DFT results

Formula  Symmetry  System  Theory  Remark  Result  experiment
monoclinic Cs$_{4}$TeS$_{5}$  P2$_{1}$/m  -  HSE06  -  calculated bandgap 2.40 eV  -
triclinic Cu$_{6}$B$_{12}$O$_{25}$  P1  -  r2SCAN+U  -  density 3.94 g/cc; E$_{compound}$ − E$_{competing}$ phases 60 meV/atom  -
trigonal NiGe$_{6}$  P$\bar{3}$m1  -  r2SCAN  -  mean atomic volume 20.2 A^3/atom  -
defect chalcopyrite cadmium gallium selenide  -  -  r2SCAN  -  electronic contribution to the dielectric constant from r2SCAN 6.62  electronic permittivity 6.2 (along c)
orthorhombic NbPS  Immm  -  r2SCAN  -  mean atomic volume 16.4 A^3/atom  volume 16.08 Å³/atom (diffraction)
rhombohedral samarium oxide  R$\bar{3}$c  -  r2SCANh  4f levels left out  calculated bandgap 5.26 eV  Sm2O3 (phase not stated): band gap 5.0 eV
LaTa2NbN6  P21/c  -  r2SCAN+rVV10  -  heat of formation -1.41 eV atom⁻¹  -
rhombohedral MgZn$_{2}$GaN$_{3}$  R3m  -  r2SCAN  -  calculated band gap volume deformation potential -3.89 eV; bandgap shift per unit pressure 25.8 meV per GPa; calculated direct-gap volume deformation potential a$_{V}$ -3.89 eV  -
GaF3  R-3c  (11-20) surface  r2SCAN  -  surface energy per unit area 0.86 J/m2  -
SrHfPtAu2  Cmcm  -  r2SCAN  -  heat of formation -0.84 eV atom⁻¹  -
orthorhombic LiNb$_{2}$O$_{5}$  Cmcm  -  r2SCAN  -  magnetic moment 0.00 Bohr magnetons per atom  -
LiCa2CuSeS2  R3m  -  r2SCAN  -  density 3.47 g/cc; E$_{compound}$ − E$_{competing}$ phases 18 meV/atom; cohesive energy (E$_{coh}$) 4.31 eV atom⁻¹  -
triclinic NiMoO$_{3}$  P1  -  r2SCAN+U  -  heat of formation -1.62 eV atom⁻¹  -
Nb3In  Pm-3n  -  r2SCAN  -  magnetic moment 0.00 Bohr magnetons per atom  -
rhombohedral AlBPN  R3m  -  HSE06  -  calculated bandgap 1.56 eV  -
triclinic VPt$_{2}$Sb$_{3}$  P1  -  r2SCAN+rVV10  -  mean atomic volume 20.8 A^3/atom  -
Ba3SiSe5  P63mc  -  r2SCAN  -  shear modulus G 11 GPa; E 30 GPa  -
monoclinic LaYMgO$_{4}$  P2$_{1}$/c  -  r2SCAN  -  mean atomic volume 13.5 A^3/atom  -
TiTl2  C2/m  double counting: fixed, bands: r2scan, kelvin: 600  r2SCAN+DMFT at 600 K with a fixed double counting, paramagnetic  -  DMFT spectral gap in the paramagnetic state 0.0 eV; mass renormalisation factor within DMFT 1.37; largest long-lived local moment along one axis in paramagnetic DMFT 0.35 μ_B; largest equal-time local moment along one axis in DMFT 1.67 μ_B  -
monoclinic Cr$_{5}$S$_{8}$  C2/m  -  PBEsol+DMFT at 600 K with a fixed double counting  -  percentage of magnetic-ion-derived states at the poorer edge of the DMFT gap E$_{g}$, reported as 0 if E$_{g}$ is zero or set by a wide band 0.00 %; mean long-time local moment on chromium in dynamical mean-field theory 2.86 μ_B  -
monoclinic NiCoScF$_{7}$  P2$_{1}$/c  -  r2SCAN+U  -  heat of formation -3.09 eV atom⁻¹  -
monoclinic Zr$_{4}$NiSi$_{4}$  C2/m  -  r2SCAN  -  mean atomic volume 16.7 A^3/atom  -
monoclinic YCoTiI$_{7}$  C2/m  -  r2SCAN+U+rVV10  -  mean atomic volume 38.1 A^3/atom  -
monoclinic K$_{8}$Ag$_{2}$MoS$_{8}$ (001)  Cc  -  r2SCAN  -  surface energy per unit area 0.20 J/m2  -
Cs15Au16  Pmm2  -  r2SCAN  -  density 6.70 g/cc; E$_{compound}$ − E$_{competing}$ phases 48 meV/atom; cohesive energy (E$_{coh}$) 2.41 eV atom⁻¹; total density of states (TDOS) at E$_{F}$ 0.21 per eV per atom  -
tetragonal Ti$_{6}$Sn$_{2}$O  I4/mmm  -  r2SCAN+DMFT at 600 K with a fixed double counting  -  percentage of magnetic-ion-derived states at the poorer edge of the DMFT gap E$_{g}$, reported as 0 if E$_{g}$ is zero or set by a wide band 0.00 %  -
tetragonal MgCd$_{2}$ZnTe$_{4}$  I$\bar{4}$2m  -  HSE06  -  calculated bandgap 2.04 eV  -
tetragonal Cu$_{2}$O(SeO$_{4}$)  P4$_{1}$2$_{1}$2  -  r2SCAN+U+rVV10  -  density 5.15 g/cc; E$_{compound}$ − E$_{competing}$ phases 64 meV/atom  -
tetragonal CuPdO$_{2}$  P4$_{2}$/mmc  -  r2SCAN+U+rVV10  -  density 7.25 g/cc; total density of states (TDOS) at E$_{F}$ 0.133 per eV per atom  -
hexagonal U$_{2}$IrCu$_{3}$  P6$_{3}$/mmc  -  the learned potential PET-OMATPES, at its own relaxed structure and not DFT's  -  volume after relaxation with a machine learning potential 16.27 A^3/atom; MLIP formation energy (MLIP-relaxed structures) -0.203 eV atom⁻¹; ML-potential decomposition energy (negative if stable, all structures relaxed with the same potential) 47 meV/atom  -
trigonal NiBTe$_{3}$  P$\bar{3}$1m  -  r2SCAN+rVV10  -  heat of formation -0.07 eV atom⁻¹  -
hexagonal NbWFe$_{4}$ (21$\bar{3}$0)  P6$_{3}$mc  -  PBEsol  -  work function φ 4.36 eV  -